Simulation summary

At the GGA-PBEsol level, Hf2C in P-3m1 shows a single-crystal elastic constant C13 of 62.67 GPa, a single-crystal elastic constant C33 of 274.1 GPa, a single-crystal elastic constant C44 of 33.13 GPa, a ν_VRH of 0.288, a longitudinal sound velocity vl (polycrystalline) of 4.302 km s⁻¹ and a polycrystalline transverse sound velocity of 2.347 km s⁻¹.

At the GGA-PBEsol level, Fe9Al2Si in P-3m1 shows a single-crystal elastic constant C13 of 95.38 GPa, a single-crystal elastic constant C33 of 379.7 GPa, a single-crystal elastic constant C44 of 58.37 GPa, a largest local spin magnetic moment μ_spin of 2.273 μ_B, a ν_VRH of 0.347 and a longitudinal sound velocity vl (polycrystalline) of 6.245 km s⁻¹.

According to HSE12s, SrScS2 in R-3m has a single-crystal elastic constant C13 of 53.10 GPa, a single-crystal elastic constant C33 of 140.0 GPa, a single-crystal elastic constant C44 of 67.55 GPa, a ν_VRH of 0.228, a longitudinal sound velocity vl (polycrystalline) of 6.245 km s⁻¹ and a polycrystalline transverse sound velocity of 3.708 km s⁻¹.

At the r²SCAN level, Co₅WSi₄ in P4/mmm shows a single-crystal elastic constant C13 of 199.8 GPa, a single-crystal elastic constant C33 of 366.5 GPa, a single-crystal elastic constant C44 of 98.91 GPa, a largest local spin magnetic moment μ_spin of 0.917 μ_B, a ν_VRH of 0.328 and a longitudinal sound velocity vl (polycrystalline) of 6.505 km s⁻¹.

At the GGA-PBEsol level, Nb2In in I4/mmm shows a single-crystal elastic constant C13 of 100.9 GPa, a single-crystal elastic constant C33 of 191.0 GPa, a single-crystal elastic constant C44 of 85.01 GPa, a ν_VRH of 0.299, a longitudinal sound velocity vl (polycrystalline) of 5.147 km s⁻¹ and a polycrystalline transverse sound velocity of 2.756 km s⁻¹.

At the r²SCAN level, KRb2Ag3BiSb in R3m shows a single-crystal elastic constant C13 of 11.71 GPa, a single-crystal elastic constant C33 of 35.45 GPa, a single-crystal elastic constant C44 of 8.88 GPa, a ν_VRH of 0.329, a longitudinal sound velocity vl (polycrystalline) of 2.317 km s⁻¹ and a polycrystalline transverse sound velocity of 1.169 km s⁻¹.

According to GGA-PBEsol, CaHOBr in P6₃mc has a single-crystal elastic constant C13 of 26.14 GPa, a single-crystal elastic constant C33 of 62.35 GPa, a single-crystal elastic constant C44 of 16.07 GPa, a ν_VRH of 0.303, a longitudinal sound velocity vl (polycrystalline) of 4.558 km s⁻¹ and a polycrystalline transverse sound velocity of 2.424 km s⁻¹.

At the GGA-PBEsol level, ordered CdS₀.₅Se₀.₅ in P3m1 shows a single-crystal elastic constant C13 of 41.26 GPa, a single-crystal elastic constant C33 of 88.58 GPa, a single-crystal elastic constant C44 of 13.60 GPa, a ν_VRH of 0.371, a longitudinal sound velocity vl (polycrystalline) of 3.840 km s⁻¹ and a polycrystalline transverse sound velocity of 1.738 km s⁻¹.

At the GGA-PBEsol level, MoMnGaC in P3̄m1 shows a single-crystal elastic constant C13 of 164.4 GPa, a single-crystal elastic constant C33 of 316.1 GPa, a single-crystal elastic constant C44 of 123.2 GPa, a largest local spin magnetic moment μ_spin of 2.010 μ_B, a ν_VRH of 0.274 and a longitudinal sound velocity vl (polycrystalline) of 6.322 km s⁻¹.

According to GGA-PBEsol, Ti₅Co in P4/mmm has a single-crystal elastic constant C13 of 109.0 GPa, a single-crystal elastic constant C33 of 153.9 GPa, a single-crystal elastic constant C44 of 69.31 GPa, a largest local spin magnetic moment μ_spin of 0.341 μ_B, a ν_VRH of 0.328 and a longitudinal sound velocity vl (polycrystalline) of 6.081 km s⁻¹.

At the GGA-PBEsol level, HfAg in P4/nmm shows a single-crystal elastic constant C13 of 112.0 GPa, a single-crystal elastic constant C33 of 169.1 GPa, a single-crystal elastic constant C44 of 85.50 GPa, a ν_VRH of 0.309, a longitudinal sound velocity vl (polycrystalline) of 4.079 km s⁻¹ and a polycrystalline transverse sound velocity of 2.145 km s⁻¹.

At the SG4 level, BaIn₂ in P6/mmm shows a single-crystal elastic constant C13 of 25.21 GPa, a single-crystal elastic constant C33 of 23.97 GPa, a single-crystal elastic constant C44 of 29.96 GPa, a ν_VRH of 0.221, a longitudinal sound velocity vl (polycrystalline) of 3.006 km s⁻¹ and a polycrystalline transverse sound velocity of 1.800 km s⁻¹.

At the HSE06+D3(BJ) level, MoS₂ in R3̄m shows a single-crystal elastic constant C13 of 23.46 GPa, a single-crystal elastic constant C33 of 91.64 GPa, a single-crystal elastic constant C44 of 38.34 GPa and a ν_VRH of 0.140.

According to GGA-PBEsol, CrIr₂Ni₉ in P4/mmm has a single-crystal elastic constant C13 of 201.9 GPa, a single-crystal elastic constant C33 of 346.1 GPa, a single-crystal elastic constant C44 of 155.9 GPa, a largest local spin magnetic moment μ_spin of 1.887 μ_B, a ν_VRH of 0.301 and a longitudinal sound velocity vl (polycrystalline) of 5.826 km s⁻¹.

At the r²SCAN level, RbAlAsH in P6₃mc (on the lattice of RbAlPH) shows a single-crystal elastic constant C13 of 26.20 GPa, a single-crystal elastic constant C33 of 66.94 GPa, a single-crystal elastic constant C44 of 27.51 GPa, a ν_VRH of 0.268, a longitudinal sound velocity vl (polycrystalline) of 4.871 km s⁻¹ and a polycrystalline transverse sound velocity of 2.743 km s⁻¹.

According to GGA-PBEsol, Ti₂ScN in R3̄m (on the lattice of Ti2GaN) has a single-crystal elastic constant C13 of 112.8 GPa, a single-crystal elastic constant C33 of 284.3 GPa, a single-crystal elastic constant C44 of 44.53 GPa, a ν_VRH of 0.324, a longitudinal sound velocity vl (polycrystalline) of 7.438 km s⁻¹ and a polycrystalline transverse sound velocity of 3.798 km s⁻¹.

At the r²SCAN level, CuZrN₂ in P3m1 shows a single-crystal elastic constant C13 of 105.8 GPa, a single-crystal elastic constant C33 of 333.2 GPa, a single-crystal elastic constant C44 of 46.89 GPa, a ν_VRH of 0.341, a longitudinal sound velocity vl (polycrystalline) of 6.688 km s⁻¹ and a polycrystalline transverse sound velocity of 3.286 km s⁻¹.

At the GGA-PBEsol level, MnRh5Au2 in I4/mmm (remark: not the ground state) shows a single-crystal elastic constant C13 of 180.3 GPa, a single-crystal elastic constant C33 of 316.3 GPa, a single-crystal elastic constant C44 of 118.9 GPa, a largest local spin magnetic moment μ_spin of 2.618 μ_B, a ν_VRH of 0.308 and a longitudinal sound velocity vl (polycrystalline) of 5.117 km s⁻¹.

At the GGA-PBEsol level, Sc2Co3Al in P63/mmc (on the lattice of Sc2Co3In) shows a single-crystal elastic constant C13 of 56.41 GPa, a single-crystal elastic constant C33 of 91.72 GPa, a single-crystal elastic constant C44 of 29.15 GPa, a largest local spin magnetic moment μ_spin of 0.827 μ_B and a ν_VRH of 0.327.

According to HSEsol, ZrFePd₂ in I4/mmm has a single-crystal elastic constant C13 of 136.1 GPa, a single-crystal elastic constant C33 of 275.8 GPa, a single-crystal elastic constant C44 of 85.25 GPa, a largest local spin magnetic moment μ_spin of 3.335 μ_B, a ν_VRH of 0.327 and a longitudinal sound velocity vl (polycrystalline) of 5.121 km s⁻¹.

At the rev-vdW-DF2 level, PbSrSbBr in R3m shows a single-crystal elastic constant C13 of 15.65 GPa, a single-crystal elastic constant C33 of 23.90 GPa, a single-crystal elastic constant C44 of 13.75 GPa, a median of the energy distribution of optical transitions of 3.243 eV and a ν_VRH of 0.264.

According to GGA-PBEsol, Mn₅Ge in R32 (remark: not the ground state) has a single-crystal elastic constant C13 of 146.3 GPa, a single-crystal elastic constant C33 of 426.0 GPa, a single-crystal elastic constant C44 of 30.45 GPa, a largest local spin magnetic moment μ_spin of 0.736 μ_B, a ν_VRH of 0.402 and a longitudinal sound velocity vl (polycrystalline) of 5.904 km s⁻¹.

At the GGA-PBEsol level, Rb2KAu3Bi2 in R-3m shows a single-crystal elastic constant C13 of 12.24 GPa, a single-crystal elastic constant C33 of 41.81 GPa, a single-crystal elastic constant C44 of 7.65 GPa, a ν_VRH of 0.326, a longitudinal sound velocity vl (polycrystalline) of 1.933 km s⁻¹ and a polycrystalline transverse sound velocity of 0.982 km s⁻¹.

According to r²SCAN, MgSc2SiN4 in I-42m has a single-crystal elastic constant C13 of 141.2 GPa, a single-crystal elastic constant C33 of 187.1 GPa, a single-crystal elastic constant C44 of 84.19 GPa, a ν_VRH of 0.336, a longitudinal sound velocity vl (polycrystalline) of 8.531 km s⁻¹ and a polycrystalline transverse sound velocity of 4.243 km s⁻¹.

At the GGA-PBEsol level, Ca₃BeN₂O in P4/mmm shows a single-crystal elastic constant C13 of 48.67 GPa, a single-crystal elastic constant C33 of 225.1 GPa, a single-crystal elastic constant C44 of 27.28 GPa, a ν_VRH of 0.283, a longitudinal sound velocity vl (polycrystalline) of 7.485 km s⁻¹ and a polycrystalline transverse sound velocity of 4.118 km s⁻¹.

According to rev-vdW-DF2, BaAt₂ in P3̄m1 has a single-crystal elastic constant C13 of 7.64 GPa, a single-crystal elastic constant C33 of 12.85 GPa, a single-crystal elastic constant C44 of 4.95 GPa and a ν_VRH of 0.310.

At the HSE level, Pd₂AgSn in P4/mmm (on the lattice of Pd2CuSn) shows a single-crystal elastic constant C13 of 191.4 GPa, a single-crystal elastic constant C33 of 253.1 GPa, a single-crystal elastic constant C44 of 84.11 GPa, a ν_VRH of 0.373, a longitudinal sound velocity vl (polycrystalline) of 4.928 km s⁻¹ and a polycrystalline transverse sound velocity of 2.221 km s⁻¹.

According to GGA-PBEsol, CsRhS₂ in R3̄m has a single-crystal elastic constant C13 of 42.85 GPa, a single-crystal elastic constant C33 of 99.14 GPa, a single-crystal elastic constant C44 of 38.70 GPa, a ν_VRH of 0.268, a longitudinal sound velocity vl (polycrystalline) of 4.660 km s⁻¹ and a polycrystalline transverse sound velocity of 2.625 km s⁻¹.

According to GGA-PBEsol, SrSnTeO₆ in P312 has a single-crystal elastic constant C13 of 51.83 GPa, a single-crystal elastic constant C33 of 99.60 GPa, a single-crystal elastic constant C44 of 40.27 GPa, a ν_VRH of 0.293, a longitudinal sound velocity vl (polycrystalline) of 5.357 km s⁻¹ and a polycrystalline transverse sound velocity of 2.897 km s⁻¹.

At the rev-vdW-DF2 level, Sr₂TeBr₂ in R3̄m shows a single-crystal elastic constant C13 of 10.78 GPa, a single-crystal elastic constant C33 of 19.66 GPa, a single-crystal elastic constant C44 of 7.94 GPa and a ν_VRH of 0.270.

At the GGA-PBEsol level, AgInSe2 in R-3m shows a single-crystal elastic constant C13 of 58.56 GPa, a single-crystal elastic constant C33 of 99.16 GPa, a single-crystal elastic constant C44 of 12.17 GPa, a ν_VRH of 0.383, a longitudinal sound velocity vl (polycrystalline) of 3.695 km s⁻¹ and a polycrystalline transverse sound velocity of 1.612 km s⁻¹. Experimentally, AgInSe2 (tetragonal chalcopyrite, I-42d) has a longitudinal speed of sound of 3.296 km/s (ceramic, ultrasonic resonance interference) and a transverse speed of sound of 1.515 km/s (ceramic, ultrasonic resonance interference).

According to GGA-PBEsol, K5AgO2Po in P4/mmm has a single-crystal elastic constant C13 of 14.78 GPa, a single-crystal elastic constant C33 of 47.88 GPa, a single-crystal elastic constant C44 of 7.55 GPa, a ν_VRH of 0.296, a longitudinal sound velocity vl (polycrystalline) of 3.329 km s⁻¹ and a polycrystalline transverse sound velocity of 1.791 km s⁻¹.